Calculated properties

r2SCAN+D4 run on GaInCu2SeTe3 in P1, No. 1, under 6 GPa pressure finished: calculated smallest direct gap = 0.822 eV
GW (G₀W₀@HSE06) run on Ba4Te3O in Pm-3m, No. 221 finished: calculated smallest direct gap = 1.726 eV
M06-HF run on cadmium diarsenide (CdAs2) in I4122, No. 98, under uniaxial strain of -0.8% in the [110] direction finished: calculated smallest direct gap = 5.356 eV
DD-r2SCANH run on HfAu2Cl2Br4 in C2/m, No. 12, lattice fixed to that of Tl2HfCl2Br4 finished: calculated smallest direct gap = 3.154 eV
HSE06 hybrid DFT run on Al7N2P4As in R3m, No. 160, lattice fixed to that of Ga7N2P4As finished: calculated smallest direct gap = 0.449 eV
optB88-vdW run on KCsH2S2 in Pm, No. 6, biaxially strained by -2% in the (100) plane finished: calculated smallest direct gap = 2.945 eV
GW (G₀W₀@r2SCAN) run on ScSiTe3 in P-31m, No. 162 finished: calculated smallest direct gap = 2.024 eV
HSE06 hybrid DFT run on Ca2AuP in Fm-3m finished: calculated smallest direct gap = 0.638 eV
HSE06 hybrid DFT run on Rb2NaP (rubidium sodium phosphide) in P63/mmc, No. 194, biaxially strained by +0.75% in the (0001) plane finished: calculated smallest direct gap = 0.817 eV, energy relative to the unstrained cell = 0.394 meV/atom, mean in-plane stress, positive in tension = 0.245 GPa
HSE06 hybrid DFT run on K2CaCdBi2 in P-4m2 finished: calculated smallest direct gap = 0.662 eV
HSE06 hybrid DFT run on Mg3ZnSe4 in Cmmm finished: calculated smallest direct gap = 1.556 eV
DD-RSH-CAM run on BeCdSe2 (beryllium cadmium selenide) in Pmc21, No. 26 finished: calculated smallest direct gap = 3.016 eV
HSE06 hybrid DFT run on Zn6S2Te3Se in Cm finished: calculated smallest direct gap = 1.384 eV, hole mass (harmonic mean over directions) = 0.282 m_e
HSE06 hybrid DFT run on Mg5ZnO6 in R32, +1% biaxial strain in the (0001) plane finished: calculated smallest direct gap = 4.332 eV
BLYP+D3 run on Mg6GeO8 in Fm-3m, No. 225, under 6 GPa pressure finished: calculated smallest direct gap = 4.690 eV
HSE06 hybrid DFT run on Li5InO4 in P2/m finished: calculated smallest direct gap = 5.242 eV
DFT (PBEsol) run on SnSrSSe in Pmm2, No. 25 finished: calculated smallest direct gap = 0.398 eV
DFT (PBEsol) run on ScWN3 (scandium tungsten nitride) in Ama2, No. 40, lattice fixed to that of YWN3 finished: calculated smallest direct gap = 1.049 eV
MS1 run on lithium magnesium nitride (LiMgN) in F-43m, No. 216 finished: calculated smallest direct gap = 3.031 eV; vs measured: LiMgN (alloy, Fm-3m): band gap = 3.3 eV
LC-ωPBE run on Zn3WN4 (zinc tungsten nitride) in I-42m, No. 121 finished: calculated smallest direct gap = 8.668 eV
MS1 run on rubidium dibromoiodate (RbIBr2) in R-3m, No. 166 finished: calculated smallest direct gap = 2.617 eV
revM11 run on MgZnO2 (magnesium zinc oxide) in P4/nmm, No. 129, under uniaxial strain of -1.5% in the [100] direction finished: calculated smallest direct gap = 10.80 eV; vs measured: MgZnO2 (alloy, P63mc): band gap = 4.5 eV (film)
MS0 run on ScIn2GaN4 (scandium indium gallium nitride) in C2/m, No. 12, biaxially strained by +3% in the (010) plane finished: calculated smallest direct gap = 1.017 eV
GW (G₀W₀@HSE06) run on Al2ZnGeO6 in R3, No. 146 finished: calculated smallest direct gap = 6.805 eV